Relaxed structures from a DFT study of As on F's site in YOF (R-3m)

They can include metastable forms and reference structures, such as a clean host or a free molecule. Learned potentials proposed many of the starting structures, and made any amorphous part.

A periodic cell (AsF21O22Y22, charge +2), relaxed in HSE06 with forces of up to 0.19 eV/Å left:
66
Lattice="7.5924 -6.5752 0 -7.5924 -2.1917 6.2998 -1.8981 -7.6711 -6.2998" pbc="T T T"
F -0.029 -8.759 -5.636
Y 3.739 -13.134 -4.599
Y 1.867 -9.88 -4.6
Y -1.898 -9.798 -4.622
O -0.022 -10.971 -4.075
O -1.94 -7.633 -4.079
O 3.738 -10.966 -4.007
O 1.848 -7.705 -4.015
O -1.891 -9.837 -2.385
O -0.018 -13.117 -2.3
O 1.839 -9.874 -2.288
O -5.691 -9.781 -2.26
O -3.837 -6.595 -2.348
O -0.027 -6.589 -2.348
O 5.66 -9.976 -2.212
Y -1.928 -7.651 -1.87
Y -0.043 -10.956 -1.846
Y 1.85 -7.67 -1.774
Y -5.742 -7.621 -1.764
Y 0.036 -4.428 -1.753
Y 3.722 -11.001 -1.747
Y -3.797 -10.843 -1.702
Y 5.594 -7.769 -1.718
Y -1.922 -14.046 -1.613
F 0.008 -2.017 -0.866
F -7.756 -8.804 -0.768
F 1.952 -12.104 -0.681
F -5.756 -12.001 -0.691
F -1.929 -11.975 -0.676
F -0.143 -8.769 -0.692
F 3.737 -8.732 -0.707
F 1.815 -5.562 -0.634
F -3.541 -8.668 -0.532
F -1.904 -5.78 -0.512
F 0.046 -11.192 0.578
F -5.731 -7.785 0.633
F 5.653 -7.672 0.637
F 3.784 -4.389 0.602
F -3.755 -4.302 0.609
F -0.105 -4.24 0.61
F -1.915 -14.185 0.696
F -3.852 -10.962 0.686
F 1.81 -7.755 0.739
Y 0.31 -9.255 1.42
Y -3.886 -8.88 1.748
Y -7.625 -8.781 1.697
Y 3.808 -8.687 1.741
Y -5.641 -5.649 1.735
Y 1.876 -5.443 1.695
Y -1.996 -5.162 1.713
Y -1.941 -12.147 1.801
O -3.745 -6.605 2.159
O -1.915 -10.017 2.318
O 2.071 -10.046 2.305
O -7.587 -6.604 2.304
O 3.732 -6.532 2.257
O -1.928 -3.119 2.302
O -0.118 -6.297 2.387
As -1.319 -7.735 2.669
O -0.001 -8.653 3.602
O -3.873 -8.813 3.997
O -5.639 -5.579 4.007
O -1.969 -5.268 4.04
Y -3.694 -6.606 4.499
Y -5.613 -3.343 4.543
F -1.818 -7.694 5.634

A periodic cell (AsF21O22Y22, charge +6), relaxed in DD-RSH-CAM:
66
Lattice="7.5924 -6.5752 0 -7.5924 -2.1917 6.2998 -1.8981 -7.6711 -6.2998" pbc="T T T"
F 0.121 -8.876 -5.585
Y 3.787 -13.148 -4.455
Y -1.821 -9.832 -4.505
Y 1.871 -9.905 -4.443
O -0.009 -11.024 -3.955
O 3.796 -10.959 -3.97
O -1.899 -7.666 -3.992
O 1.851 -7.698 -3.868
O -0.165 -13.276 -2.367
O 5.697 -9.697 -2.377
O -1.858 -9.823 -2.285
O -0.033 -6.531 -2.282
O 1.832 -9.906 -2.229
O -5.659 -9.817 -2.24
O -3.835 -6.552 -2.246
Y -0.049 -11.027 -1.76
Y 3.75 -10.939 -1.761
Y -5.733 -7.623 -1.767
Y -1.918 -7.623 -1.8
Y 0.027 -4.355 -1.823
Y -3.73 -10.785 -1.709
Y 1.724 -7.752 -1.681
Y -1.862 -14.268 -1.434
Y 5.705 -7.731 -1.441
F 0.117 -2.023 -0.861
F -5.476 -12.122 -0.812
F -2.078 -12.122 -0.76
F 3.729 -8.534 -0.778
F -1.91 -5.38 -0.797
F 1.806 -12.1 -0.669
F -7.801 -9 -0.745
F -3.751 -8.729 -0.718
F -0.055 -8.73 -0.695
F 2.053 -5.652 -0.714
F 0.068 -4.324 0.608
F -3.797 -10.974 0.746
F -0.076 -11.012 0.707
F -5.812 -7.726 0.656
F -3.849 -4.266 0.659
F -1.849 -14.198 0.785
F 5.718 -7.813 0.766
F 1.896 -7.688 0.799
F 3.73 -4.341 0.781
Y -1.903 -5.139 1.392
Y -4.103 -8.909 1.469
Y 0.24 -8.95 1.499
Y -1.935 -12.132 1.739
O -1.939 -9.141 1.736
O -0.624 -6.898 1.731
Y -5.733 -5.508 1.699
Y 1.941 -5.464 1.72
Y -7.631 -8.788 1.793
Y 3.809 -8.717 1.832
O -3.276 -6.857 1.775
O -7.58 -6.549 2.291
O 3.78 -6.545 2.307
O 1.921 -9.946 2.425
O -1.869 -3.27 2.406
As -1.925 -7.644 2.746
O -3.249 -8.45 3.726
O -0.585 -8.441 3.704
O -1.898 -6.13 3.742
O -5.518 -5.635 3.937
Y -5.453 -3.439 4.637
Y -3.814 -6.602 4.875
F -1.898 -7.703 5.879

A periodic cell (AsF21O22Y22, charge +5, net moment 1 μB), relaxed in DD-RSH-CAM:
66
Lattice="7.5924 -6.5752 0 -7.5924 -2.1917 6.2998 -1.8981 -7.6711 -6.2998" pbc="T T T"
F 0.105 -8.923 -5.685
Y -1.85 -9.822 -4.568
Y 3.812 -13.141 -4.537
Y 1.892 -9.886 -4.517
O 0.01 -10.99 -4.015
O 3.788 -10.957 -3.999
O -1.868 -7.663 -4.048
O 1.81 -7.72 -3.965
O -0.1 -13.217 -2.382
O 1.862 -9.881 -2.286
O -1.861 -9.819 -2.349
O 5.641 -9.798 -2.296
O -3.8 -6.59 -2.31
O 3.718 -6.633 -2.269
O -0.006 -6.532 -2.291
O -5.641 -9.769 -2.23
Y -0.013 -10.971 -1.813
Y 3.731 -10.97 -1.777
Y -5.688 -7.605 -1.763
Y -1.878 -7.628 -1.838
Y 0.001 -4.363 -1.785
Y -3.73 -10.74 -1.694
Y 1.831 -7.697 -1.726
Y 5.558 -7.746 -1.594
Y -1.72 -14.155 -1.331
F 0.05 -1.97 -0.936
F -1.948 -5.46 -0.756
F 1.852 -12.105 -0.722
F -2.024 -12.033 -0.711
F -7.682 -8.903 -0.668
F -0.049 -8.79 -0.717
F -3.584 -8.695 -0.567
F 3.731 -8.732 -0.62
F 1.889 -5.5 -0.644
F -0.007 -11.077 0.639
F -3.853 -10.947 0.721
F -5.717 -7.712 0.7
F 5.709 -7.738 0.688
F -3.9 -4.343 0.66
F -0.032 -4.332 0.68
F 3.77 -4.344 0.657
F -1.858 -14.17 0.831
F 1.816 -7.64 0.835
O -0.928 -7.109 1.414
Y -2.024 -5.13 1.423
Y 0.217 -9.071 1.46
Y -4 -8.902 1.713
Y -5.69 -5.568 1.735
Y 2.019 -5.404 1.668
Y -1.942 -12.045 1.8
Y -7.592 -8.758 1.785
Y 3.795 -8.68 1.796
O -1.885 -9.646 2.211
O -3.574 -6.695 2.189
O -7.594 -6.53 2.315
O 3.804 -6.516 2.276
O 1.943 -9.944 2.391
O -1.926 -3.229 2.373
As -1.67 -7.534 2.885
O -0.256 -8.266 3.659
O -1.586 -5.944 3.66
O -5.605 -5.593 3.979
Y -5.466 -3.421 4.613
Y -3.882 -6.693 4.668
F -3.548 -4.49 5.326
F -1.867 -7.667 5.701

A periodic cell (AsF21O22Y22, charge +4), relaxed in DD-RSH-CAM with forces of up to 0.16 eV/Å left:
66
Lattice="7.5924 -6.5752 0 -7.5924 -2.1917 6.2998 -1.8981 -7.6711 -6.2998" pbc="T T T"
F -0.04 -8.787 -5.671
Y 1.859 -9.917 -4.55
Y -1.843 -9.804 -4.586
Y 3.784 -13.15 -4.513
O 0.013 -10.973 -4.015
O 3.779 -10.98 -4.004
O 1.746 -7.773 -4.016
O -1.917 -7.653 -4.005
O -0.176 -13.241 -2.449
O 5.671 -9.723 -2.415
O -1.881 -9.855 -2.337
O 1.863 -9.881 -2.267
O -5.679 -9.822 -2.268
O -3.826 -6.565 -2.271
O -0.009 -6.563 -2.318
Y -0.051 -10.989 -1.798
Y -3.774 -10.927 -1.775
Y 3.759 -10.94 -1.77
Y -1.911 -7.659 -1.82
Y 1.852 -7.685 -1.758
Y -5.743 -7.646 -1.773
Y 0.031 -4.389 -1.816
Y 5.696 -7.694 -1.586
F 0.023 -2.27 -0.751
F -5.67 -12.089 -0.683
F -1.89 -12.075 -0.681
F 1.745 -12.11 -0.72
F -7.605 -8.718 -0.665
F -1.864 -5.453 -0.72
F 1.905 -5.464 -0.697
F 3.805 -8.774 -0.632
F -3.691 -8.728 -0.631
F -0.096 -8.73 -0.632
F -1.91 -14.233 0.697
F -3.754 -10.99 0.739
F -5.682 -7.654 0.75
F 5.729 -7.642 0.65
F -3.841 -4.504 0.656
F 3.763 -4.389 0.685
F -0.042 -10.983 0.784
F 1.877 -7.613 0.754
F 0.041 -4.416 0.752
Y -1.908 -5.107 1.545
Y -4.112 -8.976 1.581
Y 0.313 -8.951 1.589
Y -1.933 -12.181 1.694
Y -7.654 -8.792 1.729
Y -5.763 -5.506 1.661
Y 1.974 -5.414 1.664
Y 3.829 -8.676 1.753
O -1.902 -9.239 2.03
O -3.262 -6.903 2.005
O -0.587 -6.909 1.965
O 2.053 -9.956 2.271
O -7.621 -6.586 2.272
O 3.79 -6.531 2.294
O -1.893 -3.116 2.257
As -1.908 -7.67 2.854
O -3.872 -8.831 3.922
O 0.096 -8.814 3.922
O -5.558 -5.599 3.862
O -1.888 -5.388 3.885
Y -5.629 -3.323 4.553
Y -3.787 -6.579 4.706
Y -0.003 -6.594 4.714
F -1.909 -7.639 5.744

A periodic cell (AsF21O22Y22, charge +3, net moment 1 μB), relaxed in DD-RSH-CAM with forces of up to 0.15 eV/Å left:
66
Lattice="7.5924 -6.5752 0 -7.5924 -2.1917 6.2998 -1.8981 -7.6711 -6.2998" pbc="T T T"
F 0.002 -8.775 -5.648
Y 3.742 -13.133 -4.599
Y 1.88 -9.881 -4.593
Y -1.886 -9.815 -4.622
O -0.011 -10.977 -4.073
O -1.928 -7.644 -4.093
O 3.754 -10.963 -4.009
O 1.848 -7.7 -4.011
O -0.083 -13.139 -2.356
O -1.884 -9.848 -2.387
O -3.844 -6.604 -2.358
O 1.838 -9.866 -2.296
O -5.667 -9.796 -2.25
O -0.021 -6.576 -2.349
O 5.655 -9.966 -2.229
Y -1.929 -7.652 -1.894
Y -0.03 -10.954 -1.843
Y 3.711 -11.013 -1.756
Y 1.863 -7.666 -1.78
Y -5.742 -7.626 -1.775
Y 0.037 -4.421 -1.766
Y -3.771 -10.873 -1.719
Y 5.572 -7.84 -1.656
Y -1.872 -14.037 -1.519
F -7.74 -8.806 -0.771
F 0.01 -2.05 -0.842
F 1.907 -12.117 -0.729
F -5.701 -12.048 -0.728
F 3.742 -8.765 -0.705
F -0.155 -8.726 -0.67
F 1.853 -5.533 -0.675
F -1.892 -11.971 -0.643
F -3.526 -8.673 -0.537
F -1.941 -5.752 -0.543
F 0.097 -11.078 0.593
F -5.73 -7.764 0.637
F 5.647 -7.673 0.638
F 3.766 -4.39 0.625
F -3.811 -4.316 0.636
F -0.081 -4.311 0.646
F -1.892 -14.175 0.707
F -3.846 -10.95 0.688
F 1.865 -7.74 0.696
Y 0.315 -9.136 1.442
Y -3.924 -8.866 1.726
Y -7.612 -8.773 1.709
Y -5.659 -5.599 1.723
Y 1.897 -5.437 1.662
Y -2.017 -5.171 1.666
Y -1.931 -12.112 1.795
Y 3.811 -8.694 1.753
O -3.766 -6.579 2.174
O -0.2 -6.596 2.189
O 2.007 -9.967 2.344
O -1.858 -9.948 2.284
O -7.587 -6.579 2.297
O 3.728 -6.537 2.262
O -1.925 -3.144 2.29
As -1.42 -7.751 2.824
O -0.151 -8.605 3.72
O -3.831 -8.815 3.99
O -5.642 -5.552 3.999
O -1.861 -5.343 3.991
Y -3.739 -6.589 4.528
Y -5.576 -3.363 4.59
F -1.845 -7.644 5.648

A periodic cell (AsF21O22Y22, charge +2), relaxed in DD-RSH-CAM with forces of up to 0.14 eV/Å left:
66
Lattice="7.5924 -6.5752 0 -7.5924 -2.1917 6.2998 -1.8981 -7.6711 -6.2998" pbc="T T T"
F -0.035 -8.759 -5.631
Y 3.738 -13.137 -4.604
Y 1.871 -9.876 -4.602
Y -1.904 -9.799 -4.622
O -0.022 -10.969 -4.078
O -1.94 -7.633 -4.083
O 3.737 -10.971 -4.008
O 1.854 -7.703 -4.012
O -1.893 -9.835 -2.389
O -3.835 -6.597 -2.352
O -0.017 -13.112 -2.3
O 1.841 -9.877 -2.293
O -5.694 -9.775 -2.261
O -0.028 -6.595 -2.349
O 5.658 -9.984 -2.213
Y -0.043 -10.951 -1.852
Y -1.928 -7.651 -1.878
Y 1.85 -7.674 -1.777
Y -5.744 -7.614 -1.765
Y 3.717 -11.003 -1.746
Y -3.8 -10.839 -1.7
Y 5.584 -7.78 -1.72
Y 0.035 -4.437 -1.75
Y -1.915 -14.025 -1.594
F 0.006 -2 -0.883
F -7.763 -8.802 -0.769
F 1.962 -12.108 -0.681
F -5.763 -11.987 -0.682
F -1.93 -11.972 -0.679
F -0.127 -8.79 -0.704
F 3.735 -8.727 -0.712
F 1.796 -5.578 -0.619
F -3.535 -8.672 -0.531
F -1.906 -5.789 -0.505
F 0.048 -11.21 0.568
F -5.731 -7.784 0.634
F 5.651 -7.673 0.633
F 3.786 -4.389 0.601
F -3.749 -4.296 0.603
F -0.114 -4.233 0.61
F -1.912 -14.183 0.697
F -3.852 -10.958 0.686
F 1.804 -7.771 0.751
Y 0.316 -9.283 1.405
Y -7.619 -8.785 1.699
Y 3.809 -8.688 1.739
Y -5.648 -5.659 1.736
Y 1.885 -5.435 1.696
Y -2.008 -5.149 1.715
Y -1.945 -12.156 1.804
Y -3.877 -8.879 1.753
O -3.756 -6.599 2.17
O 2.071 -10.056 2.31
O -1.914 -10.029 2.325
O -7.59 -6.609 2.311
O 3.73 -6.532 2.256
O -1.932 -3.115 2.305
O -0.123 -6.276 2.407
As -1.273 -7.713 2.657
O 0.001 -8.633 3.575
O -3.871 -8.807 3.998
O -5.646 -5.583 4.014
O -1.977 -5.265 4.05
Y -3.696 -6.601 4.5
Y -5.603 -3.35 4.549
F -1.812 -7.687 5.63

A periodic cell (AsF21O22Y22, charge +2), relaxed in HSE06 with forces of up to 0.11 eV/Å left:
66
Lattice="7.5924 -6.5752 0 -7.5924 -2.1917 6.2998 -1.8981 -7.6711 -6.2998" pbc="T T T"
F 0.058 -8.805 -5.684
Y 3.798 -13.135 -4.586
Y 1.858 -9.941 -4.555
Y -1.799 -9.737 -4.618
O -1.874 -7.625 -4.063
O -0.014 -10.979 -3.993
O 3.771 -10.951 -4.013
O 1.794 -7.799 -3.991
O 0.009 -6.553 -2.358
O 0.043 -13.158 -2.255
O 5.686 -9.866 -2.34
O -5.624 -9.842 -2.261
O -1.863 -9.828 -2.328
O -3.779 -6.575 -2.326
O 1.833 -9.909 -2.246
O 3.675 -6.769 -2.233
Y -1.886 -7.647 -1.852
Y 0.003 -4.357 -1.852
Y 3.766 -10.952 -1.779
Y -3.765 -10.901 -1.799
Y 5.69 -7.638 -1.797
Y -0.036 -10.99 -1.741
Y -5.649 -7.652 -1.722
Y 1.814 -7.738 -1.691
F -2.02 -12.121 -0.818
F -7.591 -8.782 -0.714
F -1.836 -5.544 -0.736
F 1.859 -5.544 -0.666
F -0.016 -2.147 -0.739
F 1.97 -12.095 -0.637
F 3.808 -8.897 -0.625
F -3.585 -8.701 -0.562
F -0.214 -8.595 -0.524
F -3.868 -11.016 0.621
F 0.016 -10.966 0.628
F 5.687 -7.564 0.6
F 0.18 -4.235 0.558
F -1.867 -14.221 0.666
F -5.681 -7.784 0.675
F 1.92 -7.723 0.702
F 3.752 -4.42 0.712
F -3.701 -4.475 0.755
Y -1.641 -4.974 1.377
Y -1.916 -12.077 1.706
Y -3.991 -9.043 1.742
Y -7.584 -8.739 1.703
Y 3.811 -8.696 1.719
Y -5.673 -5.503 1.72
Y 0.115 -8.857 1.755
Y 1.953 -5.493 1.778
O -1.916 -9.892 2.182
O -7.572 -6.544 2.228
O -1.816 -3.063 2.248
O 1.969 -9.909 2.278
O 3.813 -6.57 2.31
O 0.088 -6.543 2.281
O -3.974 -6.838 2.432
As -2.126 -7.142 2.651
O -1.982 -5.53 3.585
O 0.089 -8.813 3.981
O -5.699 -5.504 4.001
Y 0.1 -6.645 4.575
Y -5.633 -3.325 4.553
Y -3.96 -6.709 4.699
F -3.699 -4.511 5.514
F -1.901 -7.528 5.625

A periodic cell (AsF21O22Y22, charge +1, net moment 1 μB), relaxed in DD-RSH-CAM with forces of up to 0.11 eV/Å left:
66
Lattice="7.5924 -6.5752 0 -7.5924 -2.1917 6.2998 -1.8981 -7.6711 -6.2998" pbc="T T T"
F 0.003 -8.78 -5.597
Y 3.758 -13.138 -4.596
Y -1.909 -9.851 -4.589
Y 1.895 -9.867 -4.571
O -1.941 -7.656 -4.08
O 0.01 -10.978 -4.028
O 3.801 -10.969 -4.027
O 1.864 -7.67 -3.981
O -0.074 -13.2 -2.351
O 1.906 -9.881 -2.365
O 5.708 -9.812 -2.362
O -1.903 -9.86 -2.344
O -3.841 -6.588 -2.335
O -0.083 -6.644 -2.285
O -5.676 -9.811 -2.22
Y -2.011 -7.708 -1.897
Y -0.003 -10.988 -1.803
Y 3.778 -10.934 -1.794
Y -3.785 -10.924 -1.681
Y 1.883 -7.726 -1.722
Y 5.669 -7.686 -1.732
Y -5.747 -7.64 -1.743
Y -0.021 -4.384 -1.74
F -2.046 -5.258 -0.757
F -5.699 -12.062 -0.696
F 1.867 -12.056 -0.719
F -1.88 -12.015 -0.688
F 0.134 -9.043 -0.711
F -7.627 -8.759 -0.669
F 3.8 -8.818 -0.734
F 1.999 -5.419 -0.723
F 0.005 -2.183 -0.709
F -3.622 -8.702 -0.567
As -0.364 -6.797 0.374
F -1.913 -14.221 0.646
F -3.829 -10.961 0.703
F -5.697 -7.691 0.677
F 5.65 -7.677 0.662
F 3.81 -4.379 0.686
F 0.029 -11.071 0.811
F 2.031 -7.799 0.775
F -3.866 -4.35 0.773
F -0.079 -4.221 0.778
Y -1.907 -12.083 1.735
Y -7.609 -8.78 1.736
Y 1.942 -5.455 1.686
Y 0.083 -9.047 1.846
Y -3.865 -8.817 1.783
Y 3.789 -8.728 1.793
Y -5.699 -5.547 1.77
Y -2.088 -5.264 1.838
O -1.914 -9.827 2.249
O -0.074 -6.619 2.207
O -7.597 -6.641 2.327
O -3.766 -6.617 2.278
O 3.779 -6.542 2.296
O 1.961 -9.945 2.4
O -1.944 -3.19 2.369
O -3.813 -8.801 4.014
O 0.014 -8.781 4.02
O -5.694 -5.516 4.005
O -1.889 -5.439 4.02
Y -3.804 -6.598 4.569
Y -0.025 -6.594 4.602
Y -5.665 -3.317 4.622
F -1.908 -7.667 5.584
